Compound; Symmetry; System; Functional; Remark; Result; expt.
AlInB8P6Sb4; Pm; -1% strain applied along the [010] axis; PET-OMat-S (machine-learned potential); -; "energy relative to the unstrained cell 0.982 meV/atom; uniaxial stress, positive in tension -1.832 GPa"; -
Pb2TiBiSe6; R-3; -; r2SCAN meta-GGA; -; volume 29 Å³/atom; -
Ge3As2Sb; C2/m; under biaxial strain of -1.5% in the (001) plane; PBEsol+D3; doubtful: it relaxed to a cell whose proportions differ from the given one's by over 8%; "energy relative to the unstrained cell 4.696 meV/atom; mean in-plane stress, positive in tension -2.187 GPa"; -
yttrium ruthenium zinc carbide (Y2RuZnC); P4/mmm; -; PET-OMat-S (machine-learned potential); -; "elastic constant C44 38.91 GPa; Poisson's ratio (Hill average) 0.272; longitudinal speed of sound in a polycrystal 5.417 km/s; transverse speed of sound in a polycrystal 3.034 km/s; elastic Debye temperature 376.0 K"; -
barium bismuth oxide (Ba6Bi3O2); I4/mmm; -; BEEF-vdW; -; volume 38 Å³/atom; -
LaAgIn2Al intermetallic; I-4m2; -; GGA-PBEsol; -; volume 23 Å³/atom; -
TiRu4Al3; Cmmm; -; r2SCAN meta-GGA; -; formation energy -0.8 eV/atom; -
C6H6N2O4S; Cc; under an applied pressure of 4.5 GPa; r2SCAN+D3(BJ); doubtful; hole mass (harmonic mean over directions) 2.120 m_e; -
ZrCo5 intermetallic; F-43m; -1.2% strain applied along the [111] axis; EAM (force field); -; "energy relative to the unstrained cell 1.179 meV/atom; uniaxial stress, positive in tension -2.506 GPa"; -
Ca2HfO4; I4/mmm; at 15 GPa; GGA-PBEsol; -; volume 13 Å³/atom; -
L10 FePt; P4/mmm; +1.5% shear, axes [110] and [001]; GGA-PBEsol; -; net magnetic moment 1.6 μB/atom; unstrained FePt (P4/mmm): net moment = 1.7 μB/atom
CCl3F3Ge; C2/m; in the CCl3F3Si lattice; rVV10; doubtful; mean electron effective mass 2.19 m_e; -